Computed values

With PET-OMat-S (machine-learned potential), we obtain for Ba3Cu2As4 (C2/m, monoclinic) an energy of formation of -0.71 eV per atom.
Experiment gives CaC2 (C11, I4/mmm) a formation enthalpy of -59.8 kJ/mol (298 K). With PET-MAD-S 1.6 (machine-learned potential), we obtain for CaC2 (R-3m) an energy of formation of -0.16 eV per atom.
With PW91, we obtain for InGaAl2Se6 (R3, rhombohedral) (remark: doubtful: it includes the strain energy of another functional's geometry) an energy of formation of -0.64 eV per atom.
Calculations on W3VGeSi7 (Imm2, orthorhombic) with DFT (PBE) (remark: doubtful: it includes the strain energy of another functional's geometry) yield an energy of formation of -0.32 eV per atom.
Calculations on WZrS3Se (P3m1, trigonal) with r2SCAN meta-GGA (remark: doubtful: it includes the strain energy of another functional's geometry) yield an energy of formation of -1.04 eV per atom.
As measured, AlAs (F-43m) has a formation enthalpy of -120 kJ/mol, or -0.61 eV/atom (298 K, thermochemical tables). Calculations on B3 AlAs with PET-OMat-S (machine-learned potential) yield an energy of formation of -0.48 eV per atom.
Calculations on MgZnSe2 (R3m, rhombohedral) with DFT-LDA yield an energy of formation of -0.93 eV per atom.
Calculations on IrPtSi2 (Pmn21, orthorhombic) with RPBE (remark: doubtful: it includes the strain energy of another functional's geometry) yield an energy of formation of -0.70 eV per atom.
With PET-OMat-S (machine-learned potential), we obtain for Ir2Pd2Si3Ge (Pm) an energy of formation of -0.57 eV per atom.
With PBEsol+D3(BJ), we obtain for In3Li5O4 (P2, monoclinic) (remark: doubtful: it includes the strain energy of another functional's geometry) an energy of formation of -1.34 eV per atom.
Calculations on TaZrPt2Te8 (P2/m, monoclinic) with AM05 (remark: doubtful: it relaxed to a cell whose proportions differ from the given one's by over 8%) yield an energy of formation of -0.30 eV per atom.
With r2SCAN+rVV10, we obtain for Sr2RuSnO6 (P4/mmm, tetragonal) (remark: doubtful: it includes the strain energy of another functional's geometry) an energy of formation of -2.31 eV per atom.